PBEsol predicts that orthorhombic intermetallic AgCuRu2 [Pmmm, orthorhombic] has a density of states within about 0.2 eV of the Fermi level of 1.261 states/eV per atom and a mean Fermi velocity of 3.274 10⁵ m/s.
PBE+D3(BJ) gives ZnSiN2 [R-3m] a hole mass (harmonic mean over directions) of 0.661 m_e, a shear modulus (Hill average) of 149.0 GPa, a Young's modulus (Hill average) of 374.6 GPa, an elastic constant C11 of 563.1 GPa and an elastic constant C12 of 123.3 GPa.
MACE-MPA-0 (machine-learned potential) predicts that orthorhombic ordered PbZr0.5Ti0.5O3 [Pmm2, orthorhombic] (remark: doubtful: it relaxed to a cell whose proportions differ from the given one's by over 8%) has a volume of 15 Å³ per atom.
WC predicts that hexagonal KSr2AsI2 [P-6m2, hexagonal] has a calculated smallest direct gap of 0.988 eV.
In experiments on ZrB2 (P6/mmm), the volume is 10.18 Å³/atom (diffraction). revPBE predicts that AlB2-type ZrB2 has a volume of 10 Å³ per atom.
PBE+U gives orthorhombic ordered Hf0.25Zr0.5Ti0.25O2 [Pmm2, orthorhombic] a calculated smallest direct gap of 2.458 eV.
PBE predicts that rhombohedral AgCrSSe [R3m, rhombohedral] (under 1.5 GPa) has a volume of 20 Å³ per atom.
PBE predicts that trigonal intermetallic In2CuSn [P3m1, trigonal] has a volume of 24 Å³ per atom.
PBE gives LaYNi2Se6 [P4/mmm] a volume of 22 Å³ per atom.
LDA gives hexagonal ordered Sn0.5Ge0.5 [P63mc, hexagonal] (under uniaxial strain of +0.8% in the [11-20] direction) (remark: without LO-TO splitting) a top optical phonon of 239 cm⁻¹.
r²SCAN gives TaNbSi2C4 [P3m1] (P3m1 order with 10% unlike pairs) (remark: doubtful: it includes the strain energy of another functional's geometry) an energy relative to the P3m1 order with 40% unlike pairs of -93.35 meV/atom.
Experimentally, unstrained K2SnCl6 (P4/mnc) has a volume of 27.61 Å³/atom (diffraction). r²SCAN gives K2SnCl6 [P21/c] (+2.4% biaxial strain in the (010) plane) a volume of 29 Å³ per atom.
GW (G0W0@PBEsol) gives orthorhombic HfSnO4 (hafnium tin oxide) [Cmmm, orthorhombic] (under uniaxial strain of +2.4% in the [100] direction, other dimensions fixed) a calculated band gap of 3.7 eV.
In experiments on BAs (cubic, F-43m), the bulk modulus is 142 GPa (single crystal). MACE-MPA-0 (machine-learned potential) gives rock salt BAs a bulk modulus of 147 GPa.
In the lab, unstrained InS (β, orthorhombic) shows a smallest direct gap of 2.58 eV. HSE06@PBE gives hexagonal InS (indium sulfide) [P-6m2, hexagonal] (lattice parameters set to InSe values) a calculated smallest direct gap of 1.028 eV.
PBEsol gives trigonal InGaAlN3 (indium gallium aluminum nitride) [P3m1, trigonal] (under uniaxial strain of +2.4% in the [0001] direction) a lattice constant a of 3.243 Å, a lattice constant c of 8.276 Å, a density of 5.587 g/cm³, a mean distance to the nearest neighbour of 1.966 Å, a shortest distance from Ga to its first shell of neighbours of 1.977 Å and a longest distance from Ga to its first shell of neighbours of 1.988 Å.
When Se (P3121) is measured, the highest zone-centre phonon is 233 cm⁻¹ (trigonal, vibrational spectroscopy). PET-OMat-S+D3(BJ) (machine-learned potential) predicts that trigonal Se [P3121, trigonal] (remark: without LO-TO splitting) has a top optical phonon of 207 cm⁻¹.
PW91 gives tetragonal intermetallic RuAg [P4/mmm, tetragonal] (lattice parameters set to RuIr values) a density of states within about 0.2 eV of the Fermi level of 1.520 states/eV per atom and a mean Fermi velocity of 3.261 10⁵ m/s.
LDA predicts that tetragonal PbBi2SnO6 (lead bismuth tin oxide) [P4/mmm, tetragonal] has a density of states within about 0.2 eV of the Fermi level of 0.161 states/eV per atom.
PBE gives rhombohedral ScBiAl2O6 (scandium bismuth aluminum oxide) [R3, rhombohedral] an energy of formation of -2.6 eV per atom.
PBE gives InBSb2 [R3m] an energy of formation of 0.4 eV per atom.
rev-vdW-DF2 gives MoVS4 [P-6m2] (on the lattice of MoVSe4) a net moment of 0.1 μB per atom.
PET-MAD-S 1.6 (machine-learned potential) predicts that rhombohedral ordered Ga0.6Al0.4Sb [R3m, rhombohedral] (+4.5% equibiaxial strain in (0001)) has a volume of 31 Å³ per atom.
PBE+D3(BJ) predicts that trigonal Zn2NCl [P3m1, trigonal] (+1% equibiaxial strain in (0001)) has a lowest optical phonon at the zone centre (negative if imaginary) of 69.67 cm⁻¹.
PET-OMat-S (machine-learned potential) predicts that cubic intermetallic Li2InCd [Fm-3m, cubic] (under 2 GPa) has a bulk modulus of 39 GPa.
r²SCAN predicts that InGa2AlO6 [Cm] (at 9 GPa) has a calculated smallest direct gap of 3.153 eV.
r²SCAN gives Pd2Se3S [Pc] (remark: doubtful: it includes the strain energy of another functional's geometry) an energy of formation of -0.3 eV per atom.
HSE06 predicts that orthorhombic NbVO4 (niobium vanadium oxide) [Cmmm, orthorhombic] (under uniaxial strain of +2.25% in the [001] direction) has a net moment of 0.3 μB per atom.
WC predicts that hexagonal Gd2O3 [P-3m1] (+2% biaxial strain in the (0001) plane) has a net moment of 2.8 μB per atom.
PBEsol predicts that hexagonal BiP (bismuth phosphide) [P-6m2, hexagonal] has an energy of formation of 0.2 eV per atom.
LDA predicts that trigonal BAlAsN [P3m1, trigonal] has an energy of formation of -0.7 eV per atom.
LDA gives Ti6GaPb [P-6m2] (at 4 GPa) (remark: doubtful) a density of states within about 0.2 eV of the Fermi level of 0.842 states/eV per atom.